formula; space group; system; method; result; experiment
Sc2AsSe; R-3m; -; r2SCAN; magnetic moment 0.00 μB/atom; -
MgAuAlS3; R3m; -; HSEsol; "calculated smallest direct gap 1.68 eV; ρ 4.55 g/cm3"; -
Li2MgZnTi12N16; P4/mmm; -; r2SCAN; "average interband ε2 from 800 to 2500 nm 2.6; mean absorption cross section per unit volume of a small sphere in water at wavelengths from 700 to 1350 nm 18.3 μm² per μm³; mean absorption cross section per unit volume of a small sphere in water at wavelengths from 400 to 700 nm 10.7 μm² per μm³"; -
B2 HfCo; Pm-3m; -; r2SCAN+rVV10; "largest atomic magnetic moment 1.42 μB; saturation magnetization 0.36 T; magnitude of the spin polarization at the Fermi level 63 %; E(lowest non-FM order) − E(FM) 34 meV per magnetic atom"; -
PbAs2Te4; Pnma; -; HSE06; calculated band gap 0.50 eV; -
Ca9Mg2Si2Te7; I4/mmm; -; HSE06; calculated band gap 0.46 eV; -
LiAgCo2O4; P6_3/mmc; -; r2SCAN+U; cell volume per atom 9.4 A^3/atom; -
SnGeSi4; P-3m1; -; r2SCAN; bulk modulus B 78 GPa; -
Pd8Pt2Ga; C2/m; -; r2SCAN; formation enthalpy -0.20 eV per atom; -
Sc2TcNi; P4/mmm; (101) surface; r2SCAN; work function φ 3.24 eV; -
PtSi2; Fm-3m; -; r2SCAN; formation enthalpy -0.42 eV per atom; -
PtCu5Zn3; Imm2; -; r2SCAN; cell volume per atom 12.6 A^3/atom; -
barium pyrocarbonate (BaC2O5); Pc; -; HSE06; formation enthalpy -1.95 eV per atom; -
GaAlI4; C2/c; -; r2SCAN; magnetic moment 0.00 μB/atom; -
Si3As4O12; C2; -; r2SCAN+rVV10; calculated band gap 3.85 eV; -
Ga4(O2)F10(110) slab; C2/m; -; r2SCAN+rVV10; VBM depth below vacuum 8.99 eV; -
trinickel silicide (Ni3Si); Pm-3m; (221) facet, non-spin-polarized; r2SCAN; γ_surf 2.42 J/m^2; -
CaB2C16; C2/m; -; r2SCAN; cell volume per atom 11.5 A^3/atom; -
tin sesquiselenide (Sn2Se3); Pnma; temperature: 300; r2SCAN+rVV10; "largest principal value of the r2SCAN BTE lattice thermal conductivity tensor at 300 K 3.00 W/(m K); mean κ_lat at 300 K with no phonon–isotope scattering (r2SCAN phonon BTE) 1.40 W/(m K); τ_4ph⁻¹/τ_tot⁻¹ for heat-carrying modes (r2SCAN-BTE, T = 300 K) 13.2 %; mean free path above which phonons carry half of the heat at 300 K (Boltzmann transport, r²SCAN) 10.2 nm; lattice thermal conductivity along the a axis at 300 K from the Boltzmann transport equation with r2SCAN 0.66 W/(m K); r2SCAN lattice thermal conductivity κL in the b direction at 300 K from the phonon Boltzmann equation 3.00 W/(m K)"; -
Sc3CdC; Pm-3m; -; r2SCAN; calculated band gap 0.00 eV; -
ThO2; Fm-3m; -; r2SCAN+U; cell volume per atom 14.7 A^3/atom; volume 14.57 Å³/atom (diffraction)
GaAl4; P-3m1; -; revTPSS; cell volume per atom 16.3 A^3/atom; -
bismuth iodate sulfate (Bi(IO3)(SO4)); P2_1/c; -; DD-r2SCANH with spin-orbit coupling; calculated band gap 5.11 eV; -
delafossite cuprous ferrite; -; -; r2SCAN+U; formation enthalpy -1.27 eV per atom; formation enthalpy -1.38 eV/atom (single crystal, 298 K)
Au6HgSi22P6; R-3; temperature: 300; Boltzmann equation in PET-MAD, on a structure that the potential relaxed and DFT didn't; "fraction of the scattering of heat-carrying phonons arising from four-phonon (4ph) processes at 300 K in a Boltzmann transport calculation with a machine learning interatomic potential (MLIP) 11.0 %; MFP below which phonons contribute 50% of κ_lat at 300 K (ML potential, BTE) 108.2 nm; MLIP lattice thermal conductivity in the a direction at 300 K from the phonon BTE 19.28 W/(m K); κL along b at 300 K (BTE, MLIP) 19.28 W/(m K); lattice thermal conductivity κL in the c direction at 300 K from the phonon BTE with a machine learning interatomic potential 20.70 W/(m K)"; -
Mg2HgSe3(11-20) slab; P3m1; -; r2SCAN; γ_surf 0.41 J/m^2; -
Sc4Ti3O12; R3m; (10-11) surface; r2SCAN; γ_surf 0.88 J/m^2; -
Cu3Ga2RhO6; P63/mcm; -; r2SCAN+U; "highest Γ-point phonon frequency without LO–TO splitting 740 cm-1; fraction of the total IR intensity in the strongest line 38 %; integrated molar absorption coefficient of the strongest IR line 1998 km/mol per formula unit; total IR intensity per unit volume 39.53 km/mol per Å³; frequency ω of the phonon with the highest infrared intensity 490 cm-1"; -
Cs2Li2TiO4; P-1; temperature: 300; Boltzmann equation in r2SCAN; "average κL (r2SCAN, 300 K) 1.03 W/(m K); lattice thermal conductivity along the least conductive direction at 300 K (BTE, r2SCAN) 0.79 W/(m K); anisotropy factor κ_lat(max)/κ_lat(min) at T = 300 K from the BTE with the r2SCAN meta-GGA 1.49; ⟨Γ/ω⟩ (phonon BTE, r2SCAN, 300 K) 5.80 %; Wigner coherence term as a fraction of the total lattice thermal conductivity at 300 K (r2SCAN, Boltzmann transport) 29.00 %"; -
Lu2ZrN3; I4/mmm; spin-orbit: if heavy; the Boltzmann equation for a metal (on r2SCAN's electron-phonon coupling, with PBEsol's spin-orbit correction); "phonon contribution to the electrical resistivity at 300 K at the r2SCAN level, with any spin-orbit coupling (SOC) correction included 14.79 uOhm cm; intrinsic (phonon-limited) resistivity along the easy transport direction at 300 K 14.01 uOhm cm; electrical resistivity anisotropy ratio (max/min) 1.09; conduction-electron mean free path at 300 K calculated with r2SCAN plus any correction for spin-orbit interaction 11.1 nm; electron Drude lifetime τD at T = 300 K from r2SCAN, with spin–orbit correction if any 10.9 fs; line resistivity at 8 nm linewidth and 300 K (square cross-section, r2SCAN with any spin-orbit coupling correction) 27.3 uOhm cm"; -
CsVS2; I-42d; -; r2SCAN; "largest atomic magnetic moment 1.71 μB; saturation magnetization 0.20 T; magnitude of the spin polarization at the Fermi level 100 %; E(lowest non-FM order) − E(FM) 31 meV per magnetic atom"; -
Ho2Cu2In; P4/mbm; -; r2SCAN; "Fermi-surface variation of the superconducting energy gap Δ calculated with r2SCAN 35 %; clean-limit coherence length (r2SCAN) 238 nm; clean-limit London penetration depth (r2SCAN) 64 nm; r2SCAN-calculated λ × mean-squared phonon energy 84 meV²; Allen-Dynes logarithmic average frequency ωln calculated with the r2SCAN functional 10.2 meV"; -